compound; space group; theory; remark; ΔEf [eV per atom]; experiment
yttrium oxide chloride; Pmmn; SevenNet-0+D3(BJ) (machine-learned potential); -; -3.18; YOCl (P4/nmm): formation enthalpy = -1020 kJ/mol, or -3.53 eV/atom (powder, 298 K, oxide melt drop solution calorimetry)
Hf2IrSi2; P4/mbm; MS-B86bl; doubtful: it includes the strain energy of another functional's geometry; -0.97; -
Ba2I3Br; P-3m1; PET-MAD-S 1.6 (machine-learned potential); -; -2.22; -
Ba3Bi4Cu2Mg2; P-3m1; SCAN; doubtful: it includes the strain energy of another functional's geometry; -0.69; -
Cu3Pt5; R-3m; MACE-MPA-0 (machine-learned potential); -; -0.14; -
CoCu8; I4/mmm; DFT-r2SCAN; -; 0.05; -
FeNa2O4Sc; P2/m; DFT-r2SCAN; -; -2.45; -
As3GeNb2; P-4m2; DFT-r2SCAN; -; -0.47; -
MgSbTe2Br; C2/m; DFT-PBEsol; -; -0.65; -
AgCa2; P-62m; DFT-PBEsol; -; -0.22; -
CaF6RbRh; F-43m; WC; -; -2.44; -
As2Ga7P2Sb3; R3m; DFT-PBEsol; -; -0.20; -
Ge2LaPdPt; I-4m2; MACE-MPA-0 (machine-learned potential); -; -0.89; -
Al3Co2Ni; P4/mmm; DFT (LDA); doubtful: it includes the strain energy of another functional's geometry; -0.69; -
CsI3; R-3m; RPA@r2SCAN; -; -1.03; CsI3 (Pnma): formation enthalpy = -361.9 kJ/mol (298.15 K, National Bureau of Standards evaluation of measurements)
BiCa2O9ScSn2; Cmmm; OFR2; doubtful: it includes the strain energy of another functional's geometry; -2.19; -